First-principles data

* antimony(III) telluride (Sb₂Te₃) (space group R3̄m), at p = 1.5 GPa: PBE+D3(BJ) (remark: without LO-TO splitting) ω_max(Γ) 171 cm⁻¹; vs lab value: Sb2Te3 (R-3m) at ambient pressure: highest zone-centre phonon 166.4 cm⁻¹ (Raman)
* PbPtBr₆ (space group R3̄m): SevenNet-l3i5 (machine-learned potential) (remark: doubtful: it relaxed to a cell whose proportions differ from the given one's by over 8%; without LO-TO splitting) ω_max(Γ) 207 cm⁻¹
* HfZrSe₄ (space group C2/m), [010]–[001] shear strain: +2.25%: PBE+D3(BJ) (remark: without LO-TO splitting) ω_max(Γ) 238 cm⁻¹
* HfZrN₂ (space group P4/mmm), (001) plane strained biaxially by -3%, remaining dimensions unchanged: PET-MAD-S 1.6 (machine-learned potential) (remark: without LO-TO splitting) ω_max(Γ) 573 cm⁻¹
* CdHgTe₂ (space group P3m1), +1% biaxial strain parallel to (0001): PET-OMat-S+D3(BJ) (machine-learned potential) (remark: without LO-TO splitting) ω_max(Γ) 142 cm⁻¹
* SrCaZr₂O₆ (space group P4/mmm): MACE-MPA-0+D3(BJ) (machine-learned potential) (remark: without LO-TO splitting) ω_max(Γ) 819 cm⁻¹
* In₃Pb (space group Cmmm), using the In₃Ga cell parameters: WC (remark: without LO-TO splitting) ω_max(Γ) 137 cm⁻¹
* indium monotelluride (InTe) (space group Fm3̄m), at p = 3 GPa: PBE+D3 (remark: without LO-TO splitting) ω_max(Γ) 97 cm⁻¹
* Hf₂SSe₃ (space group P3m1): PBE+D3(BJ) (remark: without LO-TO splitting) ω_max(Γ) 303 cm⁻¹
* WPI, two-dimensional crystal: r²SCAN (remark: without LO-TO splitting) ω_max(Γ) 309 cm⁻¹
* Pb₄TeSe₃ (space group Pm3̄m), -3.6% [111] uniaxial strain: PBE (remark: without LO-TO splitting) ω_max(Γ) 102 cm⁻¹
* HfPtS₄ (space group P2/m): PET-OMat-S+D3(BJ) (machine-learned potential) (remark: without LO-TO splitting) ω_max(Γ) 344 cm⁻¹
* TaTi2Co6 (space group C222): MACE-MPA-0 (machine-learned potential) (remark: without LO-TO splitting) ω_max(Γ) 242 cm⁻¹
* C15 ZrZn₂, at p = 5 GPa: optB88-vdW (remark: without LO-TO splitting) ω_max(Γ) 302 cm⁻¹
* wurtzite gallium arsenide (space group P6₃mc): PBEsol (remark: without LO-TO splitting) ω_max(Γ) 264 cm⁻¹; vs lab value: GaAs (P63mc): highest zone-centre phonon 267 cm⁻¹ (nanostructure, Raman scattering at room temperature)
* rutile magnesium fluoride (space group P4₂/mnm), -3% [100] uniaxial strain: SevenNet-0 (machine-learned potential) (remark: without LO-TO splitting) ω_max(Γ) 476 cm⁻¹; vs lab value: unstrained MgF2 (rutile, P42/mnm): highest zone-centre phonon 511.2 cm⁻¹ (single crystal, 300 K, Raman spectroscopy)
* HgCdS₂ (space group P4/mmm): PBEsol (remark: without LO-TO splitting) ω_max(Γ) 257 cm⁻¹
* YPt2InSb (space group P4/nmm): PBEsol (remark: without LO-TO splitting) ω_max(Γ) 210 cm⁻¹
* Mg₃Zn₃TeS₂Se₃ (space group P31m): PET-OMat-S (machine-learned potential) (remark: without LO-TO splitting) ω_max(Γ) 350 cm⁻¹
* CsTlIF₂ (space group Imm2): PET-MAD-S 1.6 (machine-learned potential) (remark: without LO-TO splitting) ω_max(Γ) 361 cm⁻¹
* boron thiophosphate (BPS₄) (space group I222), +3.6% biaxial strain parallel to (001): CHGNet 0.3.0+D3(BJ) (machine-learned potential) (remark: doubtful: it relaxed to a cell whose proportions differ from the given one's by over 8%; without LO-TO splitting) ω_max(Γ) 546 cm⁻¹
* wurtzite CuCl (space group P63mc), -1% biaxial strain in the (0001) plane: PBE (remark: without LO-TO splitting) ω_max(Γ) 253 cm⁻¹; vs lab value: unstrained CuCl (F-43m): highest zone-centre phonon 173 cm⁻¹ (single crystal, 80 K, Raman)
* Au₄InBi (space group R3), +3% [0001] uniaxial strain: PBEsol (remark: without LO-TO splitting) ω_max(Γ) 183 cm⁻¹
* Sc₅In₂N₇ (space group R3̄m): PET-OMat-S (machine-learned potential) (remark: without LO-TO splitting) ω_max(Γ) 618 cm⁻¹